{"formula": "Sn5Si4Ge", "sg": "Cm", "xc": "r2SCAN meta-GGA", "calculated density [g/cm³]": 4.736, "⟨d_NN⟩ [Å]": 2.521, "lattice parameter a [Å]": 22.14, "lattice constant b [Å]": 4.224, "unit-cell edge length c [Å]": 6.061, "β angle of the conventional unit cell [deg]": 105.6}
{"formula": "V2SiN2S2", "sg": "P-6m2, no. 187", "xc": "PET-MAD-S 1.6 (machine-learned potential)", "atomic volume [Å³ per atom]": 11.5}
{"formula": "Ba3Ga2(110) surface", "sg": "C2/c, no. 15", "case": "6.1 Å slab", "xc": "rev-vdW-DF2", "DOS within ~0.2 eV of E_F [states/eV per atom]": 0.987}
{"formula": "ScBiFe2O6", "sg": "Amm2, no. 38", "case": "point defect Va_O⁰ (next to 2 Fe and 1 Sc), 30-atom supercell", "xc": "r2SCAN+rVV10", "remark": "not the ground state", "total spin magnetic moment of the cell [μ_B]": 28, "highest spin moment of any atom [μ_B]": 3.821}
{"formula": "Ti4Mo3", "sg": "C2/m, no. 12", "xc": "DFT (PBEsol)", "Debye temperature from elastic wave velocities [K]": 345.2}
{"formula": "D019 Fe3Ge", "xc": "DFT (PBEsol)", "DOS within ~0.4 eV of E_F [states/eV per atom]": 0.869, "spin polarization ratio near the Fermi energy [%]": -22.19, "highest spin moment of any atom [μ_B]": 2.094, "observed": "ordered moment = 2 μB (hexagonal kagome, Mn3Sn type, for Fe)"}
{"formula": "Mg3ScNi4", "sg": "P4/mmm, no. 123", "xc": "MACE-MPA-0 (machine-learned potential)", "atomic volume [Å³ per atom]": 14.6}
{"formula": "LuMn2Ge2", "sg": "I4/mmm", "xc": "HSE06 hybrid DFT", "net magnetization [Bohr magnetons per atom]": 1.43}
{"formula": "Pd3S", "sg": "Cmcm", "case": "Te substituting for S, 25% Te", "xc": "DFT (PBEsol)", "DOS within ~0.4 eV of E_F [states/eV per atom]": 0.593}
{"formula": "In4AlN5", "sg": "Cm, no. 8", "xc": "r2SCAN+D3(BJ)", "calculated lowest direct bandgap [eV]": 0.478}
{"formula": "SrLa2S2F4", "sg": "I4/mmm, no. 139", "case": "point defect Bi_S, sublattice concentration 1/8", "xc": "r2SCAN+D3(BJ)", "remark": "doubtful: it includes the strain energy of another functional's geometry", "substitution energy [eV]": 5.23}
{"formula": "Ag2Cu3In(010) surface", "sg": "Cm, no. 8", "case": "6.1 Å slab", "xc": "HSE06 hybrid DFT", "remark": "doubtful: it includes the strain energy of another functional's geometry", "surface energy [J m-2]": 0.99}
{"formula": "SrRuAgP(100) surface", "sg": "P4/nmm, no. 129", "case": "7.9 Å slab", "xc": "DFT-LDA", "remark": "doubtful: it includes the strain energy of another functional's geometry", "surface energy [J m-2]": 1.31}
{"formula": "TiNbAu", "sg": "P4/nmm", "case": "(001) surface, 9.2 Å film", "xc": "rMS-RPBEl", "remark": "doubtful: it includes the strain energy of another functional's geometry", "surface energy [J m-2]": 1.50}
{"formula": "Ba2S", "sg": "P4/nmm, no. 129", "xc": "r2SCAN meta-GGA", "DOS within ~0.4 eV of E_F [states/eV per atom]": 0.760}
{"formula": "Ir5CuAl4", "sg": "P4/mmm", "case": "(110) surface, 4.2 Å film", "xc": "r2SCAN meta-GGA", "work function Φ [eV]": 5.01}